First-principles data

Q: What does DFT-PBEsol give for NiSbTe [P2_13, No. 198]?
A: The volume is 20.5 A^3/atom.

Q: What does DFT-r2SCAN give for Ca2Ir2GaGe [P4mm, No. 99]?
A: The volume is 20.6 A^3/atom.

Q: What does rev-vdW-DF2 give for Os2O2Br3Cl [C2]?
A: The volume is 20.4 A^3/atom.

Task: estimate the DFT-r2SCAN result for IrNi6Ag5 [Immm] (remark: doubtful).
Answer: volume 13.6 A^3/atom

Task: estimate the rVV10 result for ScSb5Se3Te6 [Cm, No. 8].
Answer: volume 31.8 A^3/atom

Task: estimate the MACE-MPA-0 (machine-learned potential) result for AcHO2 [P2_1/m, No. 11].
Answer: volume 15.2 A^3/atom

Task: estimate the TM result for SrAuBi [F-43m, No. 216].
Answer: volume 29.6 A^3/atom
Measurements on SrAuBi (P63/mmc) find a volume of 28.80 Å³/atom (diffraction).

Task: estimate the DFT-PBEsol result for Ru2Al3 [Fmmm, No. 69].
Answer: volume 13.5 A^3/atom

Q: What does DFT-PBEsol give for Nb3Ru [Cmcm]?
A: The volume is 16.3 A^3/atom.

Task: estimate the DFT-r2SCAN result for GaAl2B2P2N3 [Cm, No. 8].
Answer: volume 11.5 A^3/atom

Q: What does DFT-r2SCAN give for Cd4HfSn3O12 [P-1, No. 2]?
A: The volume is 12.3 A^3/atom.

Task: estimate the DFT-HSE06 result for Be3HgTe2S2 [Cmm2, No. 35].
Answer: volume 20.9 A^3/atom